Calculated properties

Calculations on MgY2 [I4/mmm] with HSE06 yield an electronic density of states near the Fermi level (within about 0.2 eV) of 0.790 states/eV per atom and a ⟨vF⟩ of 2.894 10⁵ m/s. Calculations on Cs₃RhF₆ [R3̄] with TM (remark: doubtful) yield an electron effective mass of 2.16 m_0. Calculations on CoAu₃ [Pm3̄m] with PBEsol (remark: not the ground state) yield a bulk modulus B0 of 162 GPa. Calculations on Mn₄Co₈SnPb₃ [Pm3̄m] with PBEsol yield a net magnetization of 1.27 Bohr magnetons per atom. With SevenNet-l3i5 (machine-learned potential), we obtain for Cd₂HgZn₂Se₅ [R3m] a formation enthalpy of -0.56 eV per atom. Calculations on Mo4HfSiN2 [P-6m2] with HSE06 yield a theoretical bandgap energy of 0.00 eV. With r2SCAN+rVV10, we obtain for Ge₃Te₄ [R3̄m] a formation enthalpy of -0.03 eV per atom. With LDA, we obtain for NbPt2Co [P4/mmm] an atomic volume of 13.9 Å³/atom. With MACE-MPA-0 (machine-learned potential), we obtain for TiVNbN3 [P3m1] a bulk modulus B0 of 263 GPa. Calculations on In₂AlAs₂Sb [P3̄m1] (-1.5% biaxial strain in the (0001) plane) with vdW-DF3-opt1 yield an electronic density of states near the Fermi level (within about 0.2 eV) of 0.464 states/eV per atom. With GFN1-xTB (tight binding), we obtain for Si₂GeC₃ [Cm] an electron effective mass of 0.73 m_0. With r²SCAN, we obtain for CaZrNi₂Sb₂ [R3m] an atomic volume of 20.4 Å³/atom. Calculations on CoNi₃ [I4/mmm] with PBEsol yield an atomic volume of 10.4 Å³/atom. With HSE06, we obtain for V₂B [I4/mcm] (at 10 GPa) an electronic density of states near the Fermi level (within about 0.2 eV) of 0.379 states/eV per atom. With AK13, we obtain for CaGa₂GeO₆ [R3̄] an electron effective mass of 0.51 m_0. When Ni3Fe (Pm-3m) is measured, the volume is 11.14 Å³/atom (diffraction). Calculations on Ni3Fe [I4/mmm] with CHGNet 0.3.0 (machine-learned potential) yield an atomic volume of 11.0 Å³/atom. With PET-OMAD-S (machine-learned potential), we obtain for Pt4Au3 [R3] (remark: without LO-TO splitting) a highest optical phonon frequency at Γ of 166 cm⁻¹. Calculations on NaMg₂InSe₄ [C2] with r²SCAN yield an atomic volume of 28.1 Å³/atom. In experiments on unstrained GaNbO4 (C2), the volume is 12.59 Å³/atom (diffraction). Calculations on gallium niobate (GaNbO₄) [C2/m] (+0.75% uniaxial strain along [100]) with PET-OMat-S (machine-learned potential) yield an atomic volume of 13.1 Å³/atom. With PBEsol, we obtain for Mg₂TiAl [P4/mmm] a lowest ω_opt(Γ) (< 0 if imaginary) of 222.6 cm⁻¹. Calculations on Ti3Si4C7 [R3m] (+1.6% biaxial strain in the (0001) plane) with PBEsol (remark: doubtful) yield an electron effective mass of 0.83 m_0. Calculations on Rb₂WClI₂Br₃ [Fmm2] (+1% uniaxial strain along [100], other dimensions held) with PBEsol yield an electronic density of states near the Fermi level (within about 0.2 eV) of 1.117 states/eV per atom, a strain-induced change in total energy of 0.265 meV per atom and a stress along the uniaxial loading direction (positive for tension) of 0.184 GPa. As measured, unstrained Si3N4 (P63/m) has a volume of 10.42 Å³/atom (diffraction). Calculations on γ-Si3N4 [Fd-3m] (-0.8% uniaxial strain along [110]) with GFN1-xTB (tight binding) yield an atomic volume of 9.0 Å³/atom. With mBEEF, we obtain for BeZn₃TeS₃ [R3m] a theoretical bandgap energy of 2.23 eV. With PBEsol, we obtain for SrAg2S2 [I41/amd] a directional harmonic mean hole mass ⟨1/mh*⟩⁻¹ of 0.407 m_0. Experimentally, LaMnO3 (perovskite, Pnma) has a band gap of 1.1 eV. Calculations on lanthanum manganite (LaMnO₃) [P4/mbm] with PBEsol+DMFT yield a theoretical bandgap energy of 0.00 eV. With AM05, we obtain for BaYLiTe3 [Cmcm] (remark: doubtful: it includes the strain energy of another functional's geometry) a formation enthalpy of -1.46 eV per atom. With rev-vdW-DF2, we obtain for cobalt(III) chloride (CoCl₃) [C2/m] an atomic volume of 19.8 Å³/atom. With HSE06, we obtain for Na2GeMoN4 [I-4] a theoretical direct gap Eg,dir of 3.178 eV, a directional harmonic mean hole mass ⟨1/mh*⟩⁻¹ of 2.043 m_0, a shear modulus (VRH average) of 44.79 GPa, a VRH Young's modulus of 113.4 GPa, a C11 of 147.0 GPa and a C12 of 33.93 GPa. With PBEsol, we obtain for MgAg₅Zn₂ [I4/mmm] (remark: doubtful: the k-mesh, or the interpolation on it, may be too coarse) an electronic density of states near the Fermi level (within about 0.2 eV) of 0.299 states/eV per atom. Calculations on Y₄CGe₂ [I4/mmm] with PBEsol yield an electronic density of states near the Fermi level (within about 0.2 eV) of 0.145 states/eV per atom, a shear modulus (VRH average) of 53.46 GPa, a VRH Young's modulus of 131.3 GPa, a C11 of 186.2 GPa, a C12 of 17.08 GPa and a C13 of 36.25 GPa. Calculations on Y₃ScO₆ [R3̄] (+4.5% uniaxial strain along [0001]) with HSE06 yield a mean lateral strain ε_lat of -1.374 %.